First-principles data

CdAgSb (F-43m)
functional: PET-OMAD-S (machine-learned potential)
shear modulus (Hill average): 7.06 GPa
Young's modulus (Hill average): 20.47 GPa
elastic constant C11: 71.73 GPa
elastic constant C12: 65.44 GPa
elastic constant C44: 12.03 GPa
Poisson's ratio (Hill average): 0.450

AlB2-type NbB2
functional: r²SCAN
resistivity from phonons at 300 K (in the basal plane): 9.846 μΩ cm
resistivity from phonons at 300 K (along c): 9.796 μΩ cm
electron-phonon coupling constant λ: 0.800
electrons' mean free path at 300 K: 6.716 nm
experiment: resistivity 12 μΩ cm (C32, hexagonal), electron–phonon coupling constant 0.36 (polycrystal, by McMillan's formula, McMillan formula from calorimetric Tc and Debye temperature)

KI (Fm-3m), external pressure of 2 GPa
functional: PET-OMAD-S (machine-learned potential)
bulk modulus: 21 GPa
experiment: KI (Fm-3m) at ambient pressure: bulk modulus 11.6 GPa (275 K, isothermal)

hexagonal WC (P-6m2), +2.25% biaxial strain in the (10-10) plane, other dimensions held
functional: GGA-PBEsol
resistivity at 300 K: 13.8 μΩ cm
experiment: unstrained WC (P-6m2): resistivity 19.2 μΩ cm (printed as conductivity)

HfTi3C4 (P4/mmm)
functional: BLYP
volume: 11.2 Å³ per atom

Li2CuGe (F-43m)
functional: rVV10
formation energy: -0.30 eV per atom

CaBe2As2 (P-3m1)
functional: HSE06@PBE
calculated band gap: 1.34 eV

HfZr3N4 (P4/mmm)
functional: r²SCAN
density of states within about 0.2 eV of the Fermi level: 0.306 states/eV per atom
shear modulus (Hill average): 160.3 GPa
Young's modulus (Hill average): 400.9 GPa
elastic constant C11: 469.7 GPa
elastic constant C12: 204.7 GPa
elastic constant C13: 124.1 GPa